According to PET-OMat-S+D3(BJ) (machine-learned potential), orthorhombic B3N2P [Fmm2] (under an applied pressure of 3 GPa) has a volume of 10.3 Å³/atom.

When unstrained SiO2 (P3121) is measured, the volume is 12.62 Å³/atom (diffraction). According to DFT-PBEsol, hexagonal SiO2 [P6322] (-2.4% [0001] uniaxial strain) has a volume of 15.9 Å³/atom.

Measurements on PtBi2 (Pa-3) find a volume of 25.08 Å³/atom (diffraction). At the hybrid DFT (HSE06) level, monoclinic PtBi2 [C2/m] shows a volume of 25.7 Å³/atom.

According to r2SCAN+D3(BJ), SiSe [Imma] has a volume of 26.2 Å³/atom.

At the MACE-MPA-0 (machine-learned potential) level, orthorhombic Zn3STe2 [C222] (-0.75% isotropic strain within the (001) plane) shows a volume of 23.5 Å³/atom.

At the DFT (r2SCAN) level, tetragonal CaSrTi2O6 [P4/mmm] shows a volume of 11.7 Å³/atom.

At the SevenNet-0 (machine-learned potential) level, orthorhombic TiTaO4 [P21212] shows a volume of 11.4 Å³/atom.

At the DFT (r2SCAN) level, orthorhombic ScAl2BP4 [Imm2] shows a volume of 19.2 Å³/atom.